At the hybrid DFT (HSE06) level, ZnHgSSe in Pmm2 shows a calculated band gap of 1.08 eV. At the GFN1-xTB (tight binding) level, lonsdaleite (C) in P63/mmc shows a shear modulus (Hill average) of 513.4 GPa, a Young's modulus (Hill average) of 1164 GPa, an elastic constant C11 of 1258 GPa, an elastic constant C12 of 215.1 GPa, an elastic constant C13 of 94.79 GPa and an elastic constant C33 of 1437 GPa. When C (diamond, Fd-3m) is measured, the shear modulus is 532.6 GPa (single crystal, GHz-ultrasonic interferometry) and the Young's modulus is 1000 GPa (type IIa). At the PET-OMat-S (machine-learned potential) level, BaSr2Nb3O9 in P4/mmm (+2.4% biaxial strain in the (110) plane) shows an energy relative to the unstrained cell of 12.64 meV/atom and a mean in-plane stress, positive in tension of 5.970 GPa. At the DFT (LDA) level, ScGaN2 in Cm (-2.25% biaxial strain in the (001) plane) (remark: doubtful) shows a mean electron effective mass of 0.71 electron masses. At the vdW-DF-cx level, Li2O in Pn-3m (remark: without LO-TO splitting) shows a highest zone-center phonon frequency of 738 cm⁻¹. Experiment gives Li2O (antifluorite, Fm-3m) a highest zone-centre phonon of 520 cm⁻¹ (powder, Raman spectroscopy). At the DFT (PBE) level, ordered Hf1.5Zr0.5N in Amm2 shows a density of states within about 0.2 eV of the Fermi level of 0.441 states/eV per atom. According to rev-vdW-DF2, GeF2 in P212121 (-1.5% biaxial strain in the (100) plane) has a calculated band gap of 4.13 eV. At the DFT (PBEsol) level, ScAl3C3 in P63/mmc (+0.5% uniaxial strain along [0001]) (remark: without LO-TO splitting) shows a highest zone-center phonon frequency of 789 cm⁻¹. At the DFT (r2SCAN) level, Pt2Pd3Ge2Sn3 in P3m1 (at 4 GPa) shows a volume of 19.4 Å³ per atom. At the hybrid DFT (HSE06) level, LiBO2 in P21/c shows a calculated smallest direct gap of 7.559 eV. In experiments on it, the optical gap is 7.56 eV (vacuum-UV transmission cutoff). According to PW91, Sc2AlAs3 in P-6m2 has a density of states within about 0.2 eV of the Fermi level of 0.195 states/eV per atom. At the optB88-vdW level, Ca2WMoO8 in C2 (-3.6% uniaxial strain along [010], other dimensions held) (remark: doubtful) shows a mean electron effective mass of 6.02 electron masses. According to DFT (LDA), tantalum ditelluride in R-3m (-1.5% uniaxial strain along [11-20]) has a density of states within about 0.2 eV of the Fermi level of 0.657 states/eV per atom, a mean Fermi velocity of 4.918 10⁵ m/s, an energy relative to the unstrained cell of 1.879 meV/atom and a uniaxial stress, positive in tension of -1.484 GPa. At the r2SCAN+rVV10 level, MgSn3O4 in P4mm shows a calculated band gap of 1.16 eV. According to PET-MAD-S 1.6+D3(BJ) (machine-learned potential), AlB2N2P in Cm (-0.5% uniaxial strain along [001]) (remark: without LO-TO splitting) has a highest zone-center phonon frequency of 1403 cm⁻¹. At the DFT (PBEsol) level, HfSn3S6Se2 in Cm shows a formation energy of -0.66 eV per atom. At the SCAN level, an ultrathin sheet of tungsten ditelluride shows an ionization potential of 4.82 eV. At the DFT (LDA) level, CsAgO in I4/mmm (started as I4/m) shows a volume of 25.2 Å³ per atom. In the lab, it shows a volume of 26.96 Å³/atom (diffraction). At the DFT (PBEsol) level, Cs2CuF6 in Fm-3m (-1.5% biaxial strain in the (001) plane) (remark: doubtful) shows a shortest distance from F to its first shell of neighbours of 1.819 Å, a longest distance from F to its first shell of neighbours of 1.880 Å and a strain normal to the (001) plane of 2.377 %. At the TPSS level, BiNbO4 in P-1 (remark: doubtful: it includes the strain energy of another functional's geometry) shows a formation energy of -2.05 eV per atom. At the DFT (LDA) level, cadmium telluride in P63/mmc shows a volume of 26.7 Å³ per atom. When CdTe (F-43m) is measured, the volume is 34.01 Å³/atom (diffraction). At the DFT (PBE) level, ordered Hf0.25Ti0.75Si in Pm (+1.5% shear strain between [100] and [010]) shows a density of states within about 0.4 eV of the Fermi level of 0.392 states/eV per atom. According to DFT (PBE), Tb3Al in Pm-3m (+1% uniaxial strain along [111]) has a net magnetic moment of 4.46 μB per atom. At the DFT (PBEsol) level, Ti3Nb2WN6 in Cmmm shows a volume of 9.8 Å³ per atom. At the GW (G0W0@PBE) level, scandium phosphate in I-4 shows a calculated smallest direct gap of 7.359 eV. At the DFT (PBE) level, Hf2Ge in I4/mcm (+3% biaxial strain in the (100) plane) shows a volume of 20.3 Å³ per atom. At the DFT (LDA) level, zincite (zinc oxide) (+3% shear strain between [11-20] and [0001]) (remark: doubtful) shows a mean electronic relative permittivity of 5.290. As measured, unstrained ZnO (P63mc) has an electronic permittivity of 3.7. At the DFT (PBEsol) level, beta-GaAlO3 (-2% biaxial strain in the (001) plane) shows a mean electron effective mass of 0.32 electron masses. At the DFT (LDA) level, In5ScN6 in Pmm2 (remark: doubtful: the gap is so narrow that the bands may be inverted) shows a hole mass (harmonic mean over directions) of 0.138 m_e. According to GFN1-xTB (tight binding), ordered Si0.5Ge0.5 in P-3m1 (remark: without LO-TO splitting) has a highest zone-center phonon frequency of 385 cm⁻¹. In the lab, Si0.5Ge0.5 (diamond-type random alloy, Fd-3m) shows a highest zone-centre phonon of 490 cm⁻¹ (film, 300 K, Raman scattering). According to PW91, Zr2GeSiO8 in I-4 has a volume of 10.4 Å³ per atom. According to MACE-MPA-0 (machine-learned potential), ScY2N3 in P-3m1 has a volume of 13.7 Å³ per atom.